First-principles data

When Pd3Sc2Y (No. 123) is calculated with r²SCAN, the density is 7.25 g/cm³, the energy above competing phases is 18 meV/atom, the cohesive energy is 4.97 eV/atom and the states at Fermi level is 0.63 per eV per atom. When B1 magnesium selenide is calculated with r²SCAN, the bulk modulus is 66 GPa. In experiments on it, the bulk modulus is 62.8 GPa (powder, energy-dispersive X-ray diffraction under pressure). When Ba8Fe8O21 (No. 1) is calculated with r²SCAN+U, the magnetic moment is 0.00 μB per atom. When C14 Laves phase TiFe2 (P63/mmc) is calculated with r²SCAN, the formation energy is -0.21 eV per atom. In experiments on TiFe2 (P63/mmc), the formation enthalpy is -81.6 kJ/mol, or -0.2819 eV/atom (298 K, solution calorimetry in liquid Al). When yttrium sesquitelluride (No. 70) (temperature: 300) is calculated with Boltzmann equation in PET-MAD, on a structure that the potential relaxed and DFT didn't, the share of the lattice thermal conductivity that is tunnelling between modes at 300 K by the Boltzmann equation in a learned potential is 7.61 %, the share of the heat-carrying phonons' scattering that is by four-phonon collisions at 300 K by the Boltzmann equation in a learned potential is 5.4 %, the free path beyond which half of the heat is carried at 300 K by the Boltzmann equation in a learned potential is 50.2 nm, the lattice thermal conductivity along a at 300 K by the Boltzmann equation in a learned potential is 2.22 W/(m K), the lattice thermal conductivity along b at 300 K by the Boltzmann equation in a learned potential is 2.35 W/(m K) and the lattice thermal conductivity along c at 300 K by the Boltzmann equation in a learned potential is 2.42 W/(m K). We ran r²SCAN on CuSc2Si3 (No. 69) and found that its shear modulus is 74 GPa and its Young's modulus is 182 GPa. We ran r²SCAN on La2In3Sn3 (Pmmm) and found that its shear modulus is 26 GPa and its Young's modulus is 68 GPa. We ran HSE06 with spin-orbit coupling on RbTe (No. 194) and found that its band gap by HSE06 with spin-orbit coupling is 0.00 eV and its topological band gap by HSE06 is 0.00 eV.